Computed values

- magnesium orthostannate in Cmc2_1, #36, under 5 GPa: r²SCAN (remark: without LO-TO splitting) highest optical phonon frequency at Γ 726 cm^-1
- GaSnSb in P-3m1, #164: SevenNet-l3i5 (machine-learned potential) (remark: without LO-TO splitting) highest optical phonon frequency at Γ 188 cm^-1
- Mg3Zn2Se5 in R-3m, #166: r²SCAN (remark: without LO-TO splitting) highest optical phonon frequency at Γ 329 cm^-1
- roquesite (copper indium sulfide), +3% biaxial strain parallel to (001), zero out-of-plane strain: r²SCAN (remark: without LO-TO splitting) highest optical phonon frequency at Γ 293 cm^-1; vs experiment: unstrained CuInS2 (I-42d): highest zone-centre phonon 328 cm⁻¹ (infrared spectroscopy)
- KLiSn2Br6 in R3, #146: r²SCAN (remark: without LO-TO splitting) highest optical phonon frequency at Γ 191 cm^-1
- strontium gallate in Pnma, #62, lattice parameters set to SrAl2O4 values: MACE-MPA-0 (machine-learned potential) (remark: without LO-TO splitting) highest optical phonon frequency at Γ 667 cm^-1
- CdHg2ZnTe4 in Pmm2: PBEsol (remark: without LO-TO splitting) highest optical phonon frequency at Γ 172 cm^-1
- Zr2AgAuZn2 in P-6m2, #187, under 7.5 GPa: PBEsol (remark: without LO-TO splitting) highest optical phonon frequency at Γ 252 cm^-1
- NbW4Mo in C2/m, +3% uniaxial strain along [010], other dimensions held: r²SCAN (remark: without LO-TO splitting) highest optical phonon frequency at Γ 261 cm^-1
- ZrSnPtS6 in P3m1, #156, applied [1-100]–[0001] shear of +2.25%: PET-OMAD-S+D3(BJ) (machine-learned potential) (remark: doubtful: it relaxed to a cell whose proportions differ from the given one's by over 8%; without LO-TO splitting) highest optical phonon frequency at Γ 360 cm^-1
- Ba4PtP in P2/m, #10: MACE-MPA-0 (machine-learned potential) (remark: without LO-TO splitting) highest optical phonon frequency at Γ 185 cm^-1
- KLuSe2 in P-3m1, #164, (10-10) in-plane biaxial strain of -2%: PBEsol (remark: without LO-TO splitting) highest optical phonon frequency at Γ 185 cm^-1
- EuZn3In in I4mm, #107: PBEsol (remark: without LO-TO splitting) highest optical phonon frequency at Γ 190 cm^-1
- In2AlSb3 in C222_1, #20: r²SCAN (remark: without LO-TO splitting) highest optical phonon frequency at Γ 306 cm^-1
- TiHfSSe3 in P3m1, at 1.5 GPa: r2SCAN+rVV10 (remark: without LO-TO splitting) highest optical phonon frequency at Γ 329 cm^-1
- LaMo2Ga2C in P4/mmm, on the lattice of LaMo2Si2C: PBEsol (remark: without LO-TO splitting) highest optical phonon frequency at Γ 588 cm^-1